* Sr2HfSnO6 in C2/m: r2SCAN unit-cell parameter a 9.943 Å, b lattice parameter 5.752 Å, c 5.779 Å, calculated density 7.015 g/cc, mean distance to the closest neighbouring atom 2.154 Å, cell angle beta (conventional cell) 125.5 deg
* monoclinic Na2Sb2Ni2O7 in C2/m, no. 12: PBE+U unit-cell parameter a 10.28 Å, b lattice parameter 5.667 Å, c 8.093 Å, cell angle beta (conventional cell) 99.80 deg
* cubic pyrochlore Y2Ge2O7, uniaxially strained by +1.2% along [111]: r2SCAN unit-cell parameter a 9.944 Å, calculated density 5.878 g/cc, mean distance to the closest neighbouring atom 1.977 Å, shortest Ge–X distance (X in the first shell) 1.907 Å, first-shell Ge bond distance (max.) 1.932 Å, mean transverse strain ε_trans -0.317 %
* SbSI in Pnma: PBE+D3(BJ) unit-cell parameter a 8.433 Å, b lattice parameter 4.057 Å, c 10.10 Å, calculated density 5.395 g/cc, mean distance to the closest neighbouring atom 2.711 Å, shortest Sb–X distance (X in the first shell) 2.507 Å [observed: a = 8.533, b = 4.104, c = 10.142 Å (powder, 300 K, synchrotron XRD, on the paper's own axes), density = 5.33 g/cm³ (308 K, X-ray)]
* In6AlPAs6 in Cm, +1% biaxial strain in the (010) plane: r2SCAN unit-cell parameter a 14.24 Å, b lattice parameter 4.221 Å, c 12.89 Å, calculated density 5.154 g/cc, mean distance to the closest neighbouring atom 2.586 Å, shortest As–X distance (X in the first shell) 2.485 Å
* orthorhombic NbWCN in Pmm2, no. 25, biaxial ε∥ = -3%, (010) plane: PBEsol unit-cell parameter a 2.754 Å, b lattice parameter 2.979 Å, c 4.924 Å, calculated density 12.45 g/cc, mean distance to the closest neighbouring atom 2.142 Å, shortest N–X distance (X in the first shell) 2.174 Å
* orthorhombic KYSn2O6 in Amm2, no. 38: r2SCAN unit-cell parameter a 8.098 Å, b lattice parameter 5.674 Å, c 5.768 Å, calculated density 5.782 g/cc, mean distance to the closest neighbouring atom 2.132 Å, shortest Y–X distance (X in the first shell) 2.316 Å
* hexagonal Al5C3N in P6_3mc, no. 186: PBEsol unit-cell parameter a 3.292 Å, c 21.71 Å, calculated density 3.014 g/cc, mean distance to the closest neighbouring atom 1.927 Å [observed: a = 3.28, c = 21.55 Å (E9_4), density = 3.039 g/cm³ (X-ray density, X-ray diffraction)]
* orthorhombic Co2Ge in Pnma, no. 62, uniaxially strained by -0.75% along [100]: PBE unit-cell parameter a 5.000 Å, b lattice parameter 3.843 Å, c 7.227 Å, calculated density 9.112 g/cc, mean distance to the closest neighbouring atom 2.375 Å, shortest Co–X distance (X in the first shell) 2.355 Å [observed: Co2Ge (orthorhombic Co2Si-type, Pnma): a = 5.02, b = 3.82, c = 7.26 Å (XRD, on the paper's own axes); unstrained Co2Ge (hexagonal, P63/mmc): density = 8.91 g/cm³ (theoretical)]
* MnFePtNi in Pmm2: PBE (remark: doubtful) unit-cell parameter a 2.725 Å, b lattice parameter 3.589 Å, c 5.396 Å, calculated density 11.47 g/cc, mean distance to the closest neighbouring atom 2.601 Å, shortest Ni–X distance (X in the first shell) 2.583 Å
* orthorhombic Sr3Ni6P2Sb4 in Immm, no. 71: PBE unit-cell parameter a 4.220 Å, b lattice parameter 10.65 Å, c 13.01 Å
* orthorhombic Ce2HfO6 in Immm, no. 71, uniaxially strained by +1% along [100]: PBEsol unit-cell parameter a 3.782 Å, b lattice parameter 5.269 Å, c 11.08 Å, calculated density 8.344 g/cc, mean distance to the closest neighbouring atom 2.222 Å, shortest O–X distance (X in the first shell) 2.177 Å
* Ruddlesden-Popper Ba2PbO4: PBE unit-cell parameter a 4.392 Å, c 13.42 Å, calculated density 7.000 g/cc, mean distance to the closest neighbouring atom 2.305 Å, shortest O–X distance (X in the first shell) 2.186 Å, first-shell O bond distance (max.) 2.196 Å [observed: a = 4.305, c = 13.273 Å, density = 7.34 g/cm³ (tetragonal)]
* CaH2 in Fm-3m, at 1.5 GPa: PBEsol unit-cell parameter a 5.313 Å, calculated density 1.864 g/cc, mean distance to the closest neighbouring atom 2.301 Å, shortest H–X distance (X in the first shell) 2.301 Å, first-shell H bond distance (max.) 2.301 Å, relative volume change -3.000 % [observed: CaH2 (orthorhombic, Pnma) at ambient pressure: density = 1.9 g/cm³ (calculated from unit cell)]
* orthorhombic BaVF5 in Pmma, no. 51: PBE+U unit-cell parameter a 7.708 Å, b lattice parameter 5.491 Å, c 5.284 Å
* rhombohedral Bi2Sb2Se3Te3 in R3m, no. 160, uniaxially strained by -1% along [1-100]: PBE+D3(BJ) unit-cell parameter a 4.177 Å, c 58.52 Å, calculated density 7.172 g/cc, mean distance to the closest neighbouring atom 2.975 Å, shortest Sb–X distance (X in the first shell) 2.973 Å, first-shell Sb bond distance (max.) 3.015 Å
* chalcopyrite MgSiN2, biaxial ε∥ = -1.2%, (001) plane: r2SCAN unit-cell parameter a 4.532 Å, c 8.157 Å, calculated density 3.187 g/cc, mean distance to the closest neighbouring atom 1.830 Å, shortest Si–X distance (X in the first shell) 1.748 Å, first-shell Si bond distance (max.) 1.748 Å [observed: unstrained MgSiN2 (Pna21): density = 3.12 g/cm³ (X-ray density, X-ray powder diffraction)]
* tetragonal Mn2Co3Ni3 in P-4m2, no. 115, uniaxially strained by -1% along [001]: PBE unit-cell parameter a 3.577 Å, c 6.914 Å, calculated density 8.687 g/cc, mean distance to the closest neighbouring atom 2.477 Å, shortest Ni–X distance (X in the first shell) 2.485 Å, first-shell Ni bond distance (max.) 2.529 Å
* wurtzite CdS in P6_3mc, no. 186, uniaxially strained by -1% along [11-20]: PBEsol unit-cell parameter a 4.134 Å, c 6.737 Å, calculated density 4.847 g/cc, mean distance to the closest neighbouring atom 2.522 Å, shortest S–X distance (X in the first shell) 2.522 Å, first-shell S bond distance (max.) 2.528 Å [observed: unstrained CdS (P63mc): a = 4.135 Å (300 K); unstrained CdS (hexagonal, P63mc): density = 4.82 g/cm³ (298 K)]
* orthorhombic Ni3AgAl4 in Cmmm, no. 65, biaxial ε∥ = -0.75%, (001) plane: PBEsol unit-cell parameter a 6.015 Å, b lattice parameter 11.75 Å, c 2.863 Å, calculated density 6.433 g/cc, mean distance to the closest neighbouring atom 2.514 Å, shortest Ni–X distance (X in the first shell) 2.484 Å
* monoclinic Sr2ZrSnO6 in C2/m, no. 12: PBE unit-cell parameter a 10.04 Å, b lattice parameter 5.818 Å, c 5.835 Å, calculated density 5.751 g/cc, mean distance to the closest neighbouring atom 2.174 Å, cell angle beta (conventional cell) 125.4 deg
* triclinic LiBa5V4O15 in P1, no. 1: PBE+U unit-cell parameter a 5.748 Å, b lattice parameter 5.763 Å, c 12.24 Å
* tetragonal Ti2CrMoAl12 in P4/mmm, no. 123: PBEsol unit-cell parameter a 3.790 Å, c 16.71 Å, calculated density 3.925 g/cc, mean distance to the closest neighbouring atom 2.680 Å, shortest Mo–X distance (X in the first shell) 2.680 Å, first-shell Mo bond distance (max.) 2.846 Å
* monoclinic GeAs2S2Te2 in Cm, no. 8, at a pressure of 2 GPa: PBEsol unit-cell parameter a 12.54 Å, b lattice parameter 5.439 Å, c 10.97 Å, calculated density 5.378 g/cc, mean distance to the closest neighbouring atom 2.447 Å, shortest As–X distance (X in the first shell) 2.221 Å